First-principles data

Compound	Space group	Functional	r2SCAN high-frequency relative permittivity	experimental value
orthorhombic magnesium niobium nitride (Mg₂NbN₃)	No. 38	r2SCAN	4.14	-
orthorhombic strontium lutetium silver telluride (SrLuAgTe₃)	No. 63	r2SCAN	8.10	-
monoclinic niobium vanadium oxide (NbVO₅)	No. 8	r2SCAN	5.87	-
monoclinic TlGaSe₂	-	r2SCAN	7.46	electronic permittivity 7.84 (in the basal plane, 300 K, Wemple-DiDomenico fit to the visible and near-infrared index)
triclinic CdBr₂Cl₃	No. 2	r2SCAN	3.65	-
rhombohedral Al(N₃)₃	No. 148	r2SCAN	2.19	-
tetragonal NaSbO₃	No. 80	r2SCAN	2.74	-
beta-quartz-type AlPO₄	-	r2SCAN	2.20	AlPO4 (P3221): electronic permittivity 2.35 (along c, optical value quoted from Weber's handbook)
tetragonal magnesium aluminum oxide (MgAl₂O₄)	No. 121	r2SCAN	2.64	MgAl2O4 (Fd-3m): electronic permittivity 2.96 (square of refractive index)
hexagonal GaAlTeS	No. 186	r2SCAN	6.93	-
spinel ZnAl₂Se₄	-	r2SCAN	7.05	-
cubic magnesium selenide (MgSe)	No. 215	r2SCAN	3.79	MgSe (rock salt, Fm-3m): electronic permittivity 5.9
triclinic PON	No. 1	r2SCAN	2.87	-
tetragonal SrAgCuSiSe₄	No. 82	r2SCAN	7.17	-
rhombohedral Cs-Au-Tl-In compound Cs₈AuTl₆In₅	No. 167	r2SCAN	10.07	-
orthorhombic calcium tin sulfide (Ca₂SnS₄)	No. 55	r2SCAN	6.06	-
monoclinic indium vanadium oxide (InVO₄)	No. 11	r2SCAN	6.53	-
tetragonal potassium magnesium antimonide (KMgSb)	No. 129	r2SCAN	6.56	-
orthorhombic SbAsTe₂Se	No. 62	r2SCAN	22.27	-
ScAsO4	I41md	r2SCAN	4.68	-
SrZr(BO3)2	R-3	r2SCAN	3.21	-
monoclinic Pb₃CdZn₂O₆(OH)₆	No. 14	r2SCAN	4.98	-
monoclinic NbPO₅	No. 15	r2SCAN	4.22	-